DFT results

| Formula | Symmetry | System | Theory | Remark | Result | measured |
|---|---|---|---|---|---|---|
| TlGaSSe | P3m1 | neutral S vacancy (next to 3 Tl), 32-atom cell, from the pure elements | DFT-LDA | doubtful: it includes the strain energy of another functional's geometry | formation enthalpy 1.67 eV | - |
| InGaAsSb | Pm | neutral Ga antisite on the In site (site 2 of 2), periodic cell with 32 atoms | DFT (PBE) | - | mean outward relaxation of the nearest neighbours around the defect -0.129 Å; maximum atomic displacement in the host lattice 0.134 Å | - |
| CdCr2Se4 | I41/amd | Ga-for-Cd substitution, 1 of 4 replaced | DFT (PBEsol) | doubtful: the moment doesn't fit the electron count, so bands are partly filled on this k-mesh | net spin magnetization integrated over the cell 23.89 μB; largest single-site spin moment (m_max) 2.967 μB | - |
| In3AsSb2(010) | Imm2 | 13.5 Å thick | DFT (PBEsol) | - | electron affinity (EA) 4.30 eV | - |
| WMoN2 | Pmm2 | Nb-for-Mo substitution, 1 of 8 replaced | DFT (PBEsol) | - | unit cell dimension a 2.851 Å; b lattice parameter 2.851 Å; c-axis lattice parameter 4.951 Å; average distance from the dopant site to its 6 nearest neighbors 2.186 Å; change in average atomic volume 0.395 % | - |
| ZrSi2(110) | Fddd | 4.4 Å thick | DFT (PBE) | - | surface formation energy 1.70 J/m2 | - |
| wurtzite CdS(10-10) | P63mc | 10.7 Å thick | DFT-LDA | - | electron affinity (EA) 4.71 eV | CdS (P63mc): electron affinity = 4.5 eV |
| A15 Nb3Ga | - | - | DFT (PBEsol) | - | DOS within ~0.4 eV of EF 1.294 states/eV per atom | - |
| ilmenite NiTiO3 | R-3 | - | r2SCAN meta-GGA | not the ground state | largest single-site spin moment (m_max) 1.610 μB | ordered moment = 2.25 μB (powder, for Ni, neutron diffraction) |
| ZrSeS | - | sheet | GLLB-SC | - | orientationally averaged effective hole mass (harmonic average) 0.244 m0 | - |
| La2LuScO6 | P3m1 | - | DFT (PBEsol) | - | highest phonon frequency at q = 0 for the cell used in the calculation 634.5 cm-1 | - |
| CdZnSe2(11-20) | R3m | 16.8 Å thick | DFT-LDA | - | electron affinity (EA) 4.74 eV | - |
| rhombohedral SbI3 | R-3 | - | PBE+D3(BJ) | - | ΔEf -0.67 eV atom⁻¹ | formation enthalpy = -100 kJ/mol (BiI3 type) |
| MoSeTe | P-6m2 | neutral Se antisite on the Te site, 24-atom supercell at -0.75% (0001) epitaxial strain | HSE06@PBE | - | calculated width of the largest electronic gap close to EF 1.027 eV; calculated E_gap (HOMO-LUMO) 1.027 eV | - |
| Ga2SeS | - | atomically thin sheet | DFT (PBEsol) | doubtful | VBM depth below vacuum 6.15 eV | - |
| face-centered cubic Ru(110) | - | 6.7 Å thick | optB86b-vdW | doubtful: it includes the strain energy of another functional's geometry | surface formation energy 3.28 J/m2 | - |
| Ag2Ni3Sn2 | C2/m | (001) surface, 10.2 Å film | PET-OMat-S (machine-learned potential) | - | surface formation energy 1.01 J/m2 | - |
| CdI2-type SnSe2 | - | atomically thin sheet, 3-layer stack | r2SCAN meta-GGA | - | VBM depth below vacuum 6.23 eV | - |
| C | I41/amd | biaxially strained by -1% in the (001) plane | DFT (PBEsol) | - | unit cell dimension a 2.490 Å; c-axis lattice parameter 3.566 Å | - |
| TiIrSi2 | P21/m | - | DFT (PBEsol) | - | volume per atom 14.0 A^3/atom | - |
| perovskite KMgF3 | Pm-3m | - | PBE+D3 | - | volume per atom 13.2 A^3/atom | volume = 12.67 Å³/atom (diffraction) |
| Sn4P3(10-11) | R-3m | 6.9 Å thick | DFT (PBE) | doubtful | DOS within ~0.2 eV of EF 0.290 states/eV per atom | - |
| CuZnSTe | R3m | - | SCAN | - | DOS within ~0.4 eV of EF 0.358 states/eV per atom | - |
| Ga5P2As3 | Imm2 | (100) surface, 7.9 Å film | r2SCAN meta-GGA | - | VBM depth below vacuum 5.36 eV | - |
| PtS2 | P-3m1 | sheet, 3 layers | PBE+D3(BJ) | - | electron effective mass 0.38 m0 | - |
| LiH2N | C2 | neutral H vacancy (site 1 of 2), periodic cell with 32 atoms | DFT (PBE) | - | calculated width of the largest electronic gap close to EF 2.143 eV | - |
| CdHgSe2(11-20) | P3m1 | 8.7 Å thick | DFT (PBEsol) | - | VBM depth below vacuum 5.61 eV | - |
| InGaAl4N6 | Cm | - | DFT (PBEsol) | - | volume per atom 11.4 A^3/atom | - |
| Pt2PBr | R3m | atomically thin sheet, 1-layer slab | DFT (PBE) | doubtful | electron affinity (EA) 4.78 eV | - |
| MnVO3 | R3c | - | r2SCAN meta-GGA | - | largest single-site spin moment (m_max) 4.154 μB | - |
| MgZn3Ge2Si2N8 | P1 | - | DFT (PBEsol) | doubtful | orientationally averaged effective hole mass (harmonic average) 0.765 m0 | - |
| ScCuS2(11-20) | P3m1 | 7.5 Å thick | PW91 | doubtful: it includes the strain energy of another functional's geometry | surface formation energy 0.62 J/m2 | - |